Calculated properties

According to PET-OMat-S (machine-learned potential), rutile vanadium dioxide has an energy difference ΔE with respect to the fluorite structure of -209.3 meV/atom. According to r2SCAN, La₂RhPt₃Sn₄ (P4̄m2) (at 2 GPa) has a relative change in volume ΔV/V0 of -1.655 %. According to DD-r²SCANH, LiGaO2 (R-3m) has a calculated band-gap energy of 5.69 eV. In experiments on LiGaO2 (Pna21), the band gap is 5.2 eV. According to HISS, Li₇In (P1̄) has a calculated band-gap energy of 0.00 eV. At the SevenNet-0 (machine-learned potential) level, Cu2ScAlSe4 (I-42m) (remark: without LO-TO splitting) shows a maximum zone-center phonon frequency (no LO-TO splitting) of 332 1/cm. At the r2SCAN level, WCu₃ (I4/mmm) shows an atomic volume of 12.6 A^3/atom. At the MS1 level, Nb₆Co₇ (R3̄m) (on the lattice of Nb6Pd7) shows an average DOS within approximately ±0.4 eV of the Fermi level of 1.232 states/eV per atom, a spin polarization ratio near the Fermi energy of -6.22 % and a max. atomic spin moment ms of 2.001 μB. According to r²SCAN+D3(BJ), C₄H₉NO₂Se (P1̄) has a calculated lowest direct bandgap of 4.401 eV. According to r²SCAN0, Cu2MnSiS3Se (Cm) (at 7.5 GPa) has a max. atomic spin moment ms of 4.474 μB. According to TM, IrRu₅ (Cmmm) (-3% biaxial strain in the (001) plane) has an average DOS within approximately ±0.2 eV of the Fermi level of 0.966 states/eV per atom. At the SevenNet-0 (machine-learned potential) level, BaLuO₆I (P312) (remark: without LO-TO splitting) shows a maximum zone-center phonon frequency (no LO-TO splitting) of 627 1/cm. At the SevenNet-l3i5 (machine-learned potential) level, NbAu4 (I4/mmm) shows an atomic volume of 18.0 A^3/atom. At the r²SCAN+D3(BJ) level, C2H6Cd (P21/c) shows an electron effective mass m* of 0.99 mₑ. According to r2SCAN, Hf₃Zr₂C₄N (R3m) has an atomic volume of 12.6 A^3/atom. According to PET-OMat-S (machine-learned potential), ordered InP₀.₂₅As₀.₂₅Sb₀.₅ (C2) has a formation energy of -0.14 eV per atom. According to r2SCAN, CoAg (R-3m) (-0.8% biaxial strain in the (0001) plane) has an average in-plane stress (tensile positive) of -2.913 GPa. According to r2SCAN, Mg₂NiAg (Fm3̄m) has a mass density of 5.626 g/cm3, an average distance from each atom to its closest neighbor of 2.742 Å, an a-axis lattice constant of 6.333 Å and a mean Ag-site bond distance (CN = 8) of 2.742 Å. According to r2SCAN, Ga₅N₂P₂Sb (R3m) (remark: doubtful) has an average DOS within approximately ±0.2 eV of the Fermi level of 0.161 states/eV per atom. According to PBEsol, β-mercury sulfide has a calculated band-gap energy of 0.00 eV. When HgS (F-43m) is measured, the optical gap is 0.54 eV (film, absorption edge from transmission and reflection). According to revTPSS, InGaMgO₄ (R3m) (+1.6% biaxial strain in the (0001) plane) has an atomic volume of 12.0 A^3/atom. At the PBEsol level, Cd4S3Se (Pm) shows an atomic volume of 25.6 A^3/atom. According to r2SCAN, Mg2NiAl (P63/mmc) (+1.5% uniaxial strain along [1-100]) has an atomic volume of 16.7 A^3/atom. At the MACE-MPA-0 (machine-learned potential) level, VCo₄Al₃ (P4/mmm) shows a K0 of 179 GPa. At the r2SCAN level, Ce₃Ni₂B₂N₃ (I4/mmm) (-0.5% biaxial strain in the (001) plane) shows an a-axis lattice constant of 3.546 Å, a c of 20.26 Å, a mass density of 7.840 g/cm3, an average distance from each atom to its closest neighbor of 2.009 Å, a shortest center-to-vertex distance in the N coordination polyhedron of 1.471 Å and a maximum first-shell N–neighbour separation r_max of 2.579 Å. In the lab, unstrained Ce3Ni2B2N3 (I4/mmm) shows a = 3.57, c = 20.25 Å (295 K, X-ray powder diffraction). At the PBEsol level, Ta₄CoAl₃ (Cm) shows an atomic volume of 15.8 A^3/atom. At the r2SCAN level, Ni3Sn-type Ti₃In (+1% uniaxial strain along [1-100], other dimensions held) shows an average distance from each atom to its closest neighbor of 2.927 Å, a shortest center-to-vertex distance in the In coordination polyhedron of 2.942 Å and a maximum first-shell In–neighbour separation r_max of 2.977 Å. According to rVV10, tetragonal CHN (I4mm) (at 2 GPa) has a lowest zone-centre optic mode frequency (negative when imaginary) of 264.0 1/cm. At the PET-OMAD-S (machine-learned potential) level, Ga₄In₃N₇ (R3m) shows a K0 of 152 GPa. At the HSE06 level, V₂IrRh (Cmmm) (+3.6% shear strain between [100] and [001]) shows a calculated band-gap energy of 0.00 eV. According to rVV10, C18H10Cl2N2O4 (P21/c) (at 2 GPa) has an atomic volume of 9.2 A^3/atom. Experiment gives C18H10Cl2N2O4 (P21/c) at ambient pressure a volume of 10.73 Å³/atom (305 K, diffraction). At the rev-vdW-DF2 level, Nb4CrCuB4 (P4/m) shows an average DOS within approximately ±0.2 eV of the Fermi level of 0.252 states/eV per atom. According to PET-OMAD-S (machine-learned potential), BeCdPb2As4 (I-4) has an atomic volume of 26.0 A^3/atom.